{"compound": "cubic GaMn2Ti", "space_group": "#225", "system": "-2.4% isotropic strain within the (001) plane", "method": "r²SCAN", "remark": "doubtful", "net moment [μB/atom]": 1.15}
{"compound": "cadmium germanium diphosphide chalcopyrite", "method": "MACE-MPA-0 (machine-learned potential)", "remark": "without LO-TO splitting", "top optical phonon [cm-1]": 321}
{"compound": "tetragonal ordered Ba0.8Ca0.2Te", "space_group": "#139", "system": "+2.4% isotropic strain within the (110) plane", "method": "rev-vdW-DF2", "energy relative to the unstrained cell [meV/atom]": 12.21, "mean in-plane stress, positive in tension [GPa]": 1.844}
{"compound": "orthorhombic PSSe2Tl", "space_group": "#71", "method": "PET-OMAD-S (machine-learned potential)", "remark": "without LO-TO splitting", "top optical phonon [cm-1]": 502}
{"compound": "orthorhombic Sb2Se3", "space_group": "Pnma", "system": "-3% biaxial strain in the (100) plane, other dimensions held", "method": "HSE06+D3", "remark": "without LO-TO splitting", "top optical phonon [cm-1]": 241, "experimental value": "Sb2Se3 (Pnma): highest zone-centre phonon 213 cm⁻¹ (at 300 K, by Raman spectroscopy, on a single crystal)"}
{"compound": "triclinic ordered TiS2Br1.5Cl0.5", "space_group": "#1", "method": "rVV10", "volume [Å³/atom]": 23.7}
{"compound": "orthorhombic InSi2SrZn", "space_group": "#44", "method": "PBEsol", "remark": "without LO-TO splitting", "top optical phonon [cm-1]": 331}
{"compound": "orthorhombic ordered In0.25Ga0.25Al0.5Sb", "space_group": "#38", "method": "r²SCAN", "hole mass (harmonic mean over directions) [m_e]": 0.130}
{"compound": "monoclinic Ga3Se2Te", "space_group": "#8", "system": "+0.5% isotropic strain within the (001) plane", "method": "r2SCAN+D3(BJ)", "lattice constant a [Å]": 16.68, "lattice constant b [Å]": 3.891, "lattice constant c [Å]": 12.36, "density [g/cm³]": 5.096, "mean distance to the nearest neighbour [Å]": 2.473, "shortest distance from Te to its first shell of neighbours [Å]": 2.629}
{"compound": "hexagonal PSn2Ti3Zr3", "space_group": "#189", "method": "r²SCAN", "remark": "doubtful", "phonon-limited resistivity at 300 K [μΩ cm]": 54.2}
{"compound": "rhombohedral MoNbP3Zr", "space_group": "#146", "method": "PET-MAD-S 1.6 (machine-learned potential)", "lowest optical phonon at the zone centre (negative if imaginary) [cm⁻¹]": 173.9}
{"compound": "rhombohedral C5Mo2Si2Ti", "space_group": "#160", "method": "r2SCAN+SOC", "energy of formation [eV/atom]": 0.01}
{"compound": "MoW2Ru3Ni6", "space_group": "C2/m", "method": "BLYP", "remark": "doubtful: it includes the strain energy of another functional's geometry", "energy of formation [eV/atom]": 0.01}
{"compound": "orthorhombic BePb2SSe2", "space_group": "#44", "method": "PBEsol", "density [g/cm³]": 7.525, "mean distance to the nearest neighbour [Å]": 2.624, "lattice constant a [Å]": 3.738, "lattice constant b [Å]": 5.803, "lattice constant c [Å]": 12.48, "mean distance from the Be site to its 6 nearest neighbours [Å]": 2.576}
{"compound": "PbHg2ZnTe4", "space_group": "P-4m2", "method": "PBEsol", "remark": "without LO-TO splitting", "top optical phonon [cm-1]": 170}
{"compound": "tetragonal ZnSnP2 (zinc tin diphosphide)", "space_group": "#115", "system": "under biaxial strain of +2% in the (001) plane, other dimensions fixed", "method": "HSEsol", "calculated band gap [eV]": 1.11, "experimental value": "unstrained ZnSnP2 (chalcopyrite, I-42d): band gap 1.45 eV"}